We ran PBEsol on ordered Sc0.6Ga0.4N [I4/mmm] and found that its formation energy is -1.3 eV/atom.
We ran PBEsol on CsHf2P2 [I4/mmm] (remark: doubtful: it includes the strain energy of another functional's geometry) and found that its formation energy is -0.7 eV/atom.
When ordered Sn0.375Si0.625 [P-43m] is calculated with PET-OMAD-S (machine-learned potential), the Vickers hardness (empirical estimate) is 4.681 GPa, the longitudinal speed of sound in a polycrystal is 5.052 km/s, the transverse speed of sound in a polycrystal is 2.741 km/s and the elastic Debye temperature is 311.5 K.
We ran PBE on AlN [Fm-3m] and found that its volume is 8 Å³/atom. In the lab, AlN (P63mc) shows a volume of 10.43 Å³/atom (diffraction).
When HfSnSe4 [Cmmm] is calculated with WC, the density of states within about 0.2 eV of the Fermi level is 0.187 states/eV per atom.
We ran PBEsol on Tl2IBr [P4/mmm] and found that its computed band gap is 1.4 eV.
We ran SevenNet-0 (machine-learned potential) on a two-dimensional structure of WReS4 (in-plane uniaxial ε = +2%, ⊥ shortest lattice translation) and found that its energy relative to the unstrained cell is 2.435 meV/atom and its uniaxial stress, positive in tension is 1.338 N/m.
We ran PBE+D3(BJ) on TaNb3S8 [R3m] and found that its density is 5.339 g/cm³, its mean distance to the nearest neighbour is 2.458 Å, its lattice constant a is 6.600 Å, its lattice constant c is 17.71 Å and its mean distance from the Ta site to its 6 nearest neighbours is 2.463 Å.
We ran r2SCAN+D3(BJ) on ZrTe2 [Cmce] and found that its density of states within about 0.4 eV of the Fermi level is 0.229 states/eV per atom.
When trigonal LaSc3B4O12 (-1% strain applied along the [1-100] axis) is calculated with PBEsol, the hole mass (harmonic mean over directions) is 1.621 m_e, the energy relative to the unstrained cell is 0.398 meV/atom and the uniaxial stress, positive in tension is -1.137 GPa.
When In2GaSc3N6 [Cm] is calculated with PET-MAD-S 1.6 (machine-learned potential), the shear modulus (Hill average) is 39.43 GPa, the Young's modulus (Hill average) is 105.8 GPa, the Poisson's ratio (Hill average) is 0.342, the longitudinal speed of sound in a polycrystal is 5.686 km/s, the transverse speed of sound in a polycrystal is 2.788 km/s and the elastic Debye temperature is 385.5 K.
We ran rev-vdW-DF2 on ordered W0.75Mo0.25Se1.5Te0.5 [P3m1] and found that its electron effective mass is 0.55 m_e.
We ran HSE06@PBE on LiAgAu2Cl8 [P-1] and found that its computed smallest direct gap is 2.494 eV.
We ran PBE on RbAlO2 [Pna21] (-2% (001) biaxial strain) and found that its longest distance from Rb to its first shell of neighbours is 3.055 Å and its strain normal to the (001) plane is 1.957 %.
When spinel MgRh2O4 (-2% strain applied along the [001] axis) is calculated with PET-OMat-S (machine-learned potential), the energy relative to the unstrained cell is 1.727 meV/atom and the uniaxial stress, positive in tension is -2.268 GPa.
When Mg2ZrHfO6 [P4/mmm] is calculated with r2SCAN (remark: doubtful), the hole mass (harmonic mean over directions) is 1.813 m_e.
When ordered CoPtSi0.5Ge0.5 [Pm] is calculated with PBE, the mean distance from the Pt site to its 13 nearest neighbours is 2.774 Å.
We ran PBEsol on BC2As [Pmm2] (-1% (100) biaxial strain) and found that its density of states within about 0.2 eV of the Fermi level is 0.015 states/eV per atom, its energy relative to the unstrained cell is 3.799 meV/atom and its mean in-plane stress, positive in tension is -6.632 GPa.
We ran PBE on a two-dimensional structure of MnI2 and found that its ionization potential is 5.3 eV.
We ran PBE+D3(BJ) on 1T-TiTe2 and found that its density of states within about 0.2 eV of the Fermi level is 0.474 states/eV per atom, its mean Fermi velocity is 4.568 10⁵ m/s, its Drude plasma energy (mean over directions) is 3.483 eV, its Drude plasma energy (in the basal plane) is 3.932 eV, its Drude plasma energy (along c) is 2.338 eV and its resistivity times mean free path, ρλ (mean over directions) is 20.43 10⁻¹⁶ Ω m².
When ordered MoTiSi1.5Ge0.5 [Pm] is calculated with PBE, the density of states within about 0.2 eV of the Fermi level is 0.487 states/eV per atom.
When Pb3Hg2S5 [C2/m] is calculated with PBEsol, the volume is 24 Å³/atom.
When Fe2NF [P-4m2] (under an applied pressure of 5 GPa) is calculated with PBEsol, the magnetic moment is 0.7 μB/atom.
When ZrSiO4 [P2/c] is calculated with PBE, the lattice constant a is 5.317 Å, the lattice constant b is 5.380 Å, the lattice constant c is 5.430 Å, the density is 4.409 g/cm³, the mean distance to the nearest neighbour is 1.824 Å and the β of the conventional cell is 117.3 °. In the lab, ZrSiO4 (α, I41/amd) shows a density of 4.7 g/cm³.
We ran PBE on Ga3Al2BN6 [P3m1] (on the lattice of Sc3Al2BN6) and found that its computed band gap is 1.8 eV.
We ran PBE on MgGeO3 [R32] (at 8 GPa) and found that its computed smallest direct gap is 3.199 eV. Experiment gives MgGeO3 (Pbca) at ambient pressure an optical gap of 5.68 eV (polycrystal, 295 K, diffuse reflectance).
When Mg2HgIn2Sn [Pm] is calculated with LDA, the volume is 22 Å³/atom.
When Pb3S2Se [Immm] is calculated with r2SCAN (remark: doubtful: it includes the strain energy of another functional's geometry), the formation energy is -0.7 eV/atom.
We ran PBE on CaFe3Al9 [R32] and found that its volume is 17 Å³/atom.
We ran PBEsol on Cd2ZnS2Se [I-4m2] (-1% (001) biaxial strain) and found that its lowest optical phonon at the zone centre (negative if imaginary) is 39.19 cm⁻¹.
We ran rev-vdW-DF2 on Ge2TiSbTe5 [P3m1] (-2% strain applied along the [11-20] axis) (remark: doubtful) and found that its density of states within about 0.2 eV of the Fermi level is 0.409 states/eV per atom and its spin polarisation near the Fermi level is 68.00 %.
We ran LDA on ordered Hf0.25Zr0.5Ti0.25N [C2/m] (remark: doubtful: it includes the strain energy of another functional's geometry) and found that its formation energy is -2.1 eV/atom.